Computed values

When magnesium germanium nitride (MgGeN2) (P3m1, trigonal) is calculated with GW (G₀W₀@PBE), the computed band gap is 1.00 eV. Measurements on MgGeN2 (Pna21) find a band gap of 4.28 eV (film, optical transmittance). When ordered Sn0.25Si0.75 (P-4m2, tetragonal) (+0.75% [110] uniaxial strain) is calculated with revPBE, the energy relative to the unstrained cell is 0.382 meV/atom and the uniaxial stress, positive in tension is 0.678 GPa. When 211 MAX phase Nb2AlC is calculated with DFT-PBE, the density of states within about 0.2 eV of the Fermi level is 0.396 states/eV per atom. When indium gallium zinc oxide (InGaZnO4) (R3m, rhombohedral) ((0001) biaxial strain, ε_∥ = +2.4%, ε_⊥ = 0) is calculated with SevenNet-l3i5 (machine-learned potential), the energy relative to the unstrained cell is 14.25 meV/atom and the mean in-plane stress, positive in tension is 7.357 GPa. When D022 TaAl3 (I4/mmm) is calculated with PET-OMAD-S (machine-learned potential), the volume is 15.6 Å³/atom. When TaAl3 (I4/mmm) is measured, the volume is 15.75 Å³/atom (293 K, diffraction). We ran DFT-PBEsol on spinel nickel thioindate (-2.25% [111] uniaxial strain) and found that its computed band gap is 0.00 eV. When Cs2FBr (P4/mmm, tetragonal) is calculated with HSE06@PBE, the computed smallest direct gap is 5.843 eV. We ran PET-OMAD-S (machine-learned potential) on TiPd2Ir (Fm-3m, cubic) and found that its lowest optical phonon at the zone centre (negative if imaginary) is 106.9 cm⁻¹. We ran DFT-PBE on AgIn (P-6m2, hexagonal) ((11-20)-plane biaxial strain: -1%) and found that its density of states within about 0.2 eV of the Fermi level is 0.310 states/eV per atom, its mean Fermi velocity is 11.14 10⁵ m/s and its mean in-plane stress, positive in tension is -0.677 GPa. When LiAlI4 (P21/m) is calculated with PET-OMat-S+D3(BJ) (machine-learned potential), the energy relative to the P-4m2 order is -158.2 meV/atom. When LiCuS (P63/mmc, hexagonal) ((0001) biaxial strain, ε_∥ = +3%, ε_⊥ = 0) is calculated with DFT-PBEsol, the hole mass (harmonic mean over directions) is 0.221 m_e. When HfZrO4 (I41/a) (+1% biaxial strain in the (001) plane) is calculated with TPSS, the computed band gap is 4.22 eV. We ran revPBE on B2 WMo (Pm-3m) (started as CsCl type) and found that its energy of formation is -0.02 eV/atom. When NbVP2 (Imm2, orthorhombic) is calculated with rVV10 (remark: doubtful), the density of states within about 0.2 eV of the Fermi level is 0.257 states/eV per atom. We ran PW91 on InGaP2 (Aem2) (remark: doubtful: it includes the strain energy of another functional's geometry) and found that its energy relative to the Pmn21 order is -2.873 meV/atom. When InGaO3 (P63/mmc) is calculated with WC, the volume is 11.7 Å³/atom. In experiments on it, the volume is 11.42 Å³/atom (diffraction). We ran MACE-MPA-0 (machine-learned potential) on NaLaRu2O6 (Amm2) and found that its volume is 12.1 Å³/atom. When Y4AlGaN6 (Cm, monoclinic) is calculated with DFT-r2SCAN, the mean distance from the Y site to its 4 nearest neighbours is 2.268 Å. When Ag2La2Si3O10 (I4/mmm, tetragonal) is calculated with DFT-r2SCAN, the hole mass (harmonic mean over directions) is 1.963 m_e. When CuAu-ordered Ga2AsSb (P-4m2) (+1% biaxial strain in the (001) plane) is calculated with DFT-PBEsol (remark: without LO-TO splitting), the top optical phonon is 239 cm-1. We ran DFT-PBE on a sheet of SnSeTe (remark: doubtful) and found that its work function is 5.14 eV. We ran PBE+D3(BJ) on ordered Mo0.75W0.25Se2 (Pmm2, orthorhombic) ((010)-plane biaxial strain: +1.5%) and found that its volume is 20.2 Å³/atom. We ran DFT-PBEsol on C3Si (P-4m2) and found that its bulk modulus is 289 GPa. When Ba2ZrPbO6 (I4/m) is calculated with MACE-MPA-0 (machine-learned potential), the energy of formation is -2.63 eV/atom. When rock-salt SnSe (Fm-3m) is calculated with RPBE, the volume is 28.6 Å³/atom. In the lab, it shows a volume of 27.27 Å³/atom (diffraction). We ran MACE-MPA-0 (machine-learned potential) on TiNbRu4 (F-43m, cubic) and found that its bulk modulus is 230 GPa. When orthorhombic tridymite (silicon dioxide) (C2221, orthorhombic) is calculated with HSE06+D3(BJ)-ATM, the computed smallest direct gap is 7.380 eV. In the lab, SiO2 (P42/mnm) shows an optical gap of 8.75 eV (single crystal, 290 K, optical absorption threshold). We ran PBE+D3 on Sb2Se2Te (R-3m, rhombohedral) ((0001)-plane biaxial strain: +2%) and found that its lowest optical phonon at the zone centre (negative if imaginary) is 54.19 cm⁻¹. We ran LAK on elemental bismuth-II and found that its density of states within about 0.2 eV of the Fermi level is 0.507 states/eV per atom and its mean Fermi velocity is 12.22 10⁵ m/s. When Sr2TiGeO6 (Fm-3m, cubic) is calculated with DFT-PBEsol, the shear modulus (Hill average) is 119.6 GPa, the Young's modulus (Hill average) is 295.4 GPa, the elastic constant C11 is 327.8 GPa, the elastic constant C12 is 115.1 GPa and the elastic constant C44 is 129.3 GPa. We ran DFT (LDA) on copper scandium oxide (CuScO2) (P4/mmm, tetragonal) and found that its volume is 9.9 Å³/atom. Experimentally, CuScO2 (P63/mmc) has a volume of 12.77 Å³/atom (100 K, diffraction). When Sn3SiGe4 (R3) (-1% biaxial strain in the (0001) plane) is calculated with revTPSS, the density of states within about 0.2 eV of the Fermi level is 0.325 states/eV per atom.